Simulation summary

Within PET-MAD-S 1.6 (machine-learned potential), B2Ir [Pmmn] is found to have an average volume per atom of 9 Å³ per atom.
In experiments on MgTe (P63mc) at ambient pressure, the volume is 33.00 Å³/atom (diffraction). Within LDA, MgTe [R3m] (under 1 GPa) is found to have an average volume per atom of 32 Å³ per atom.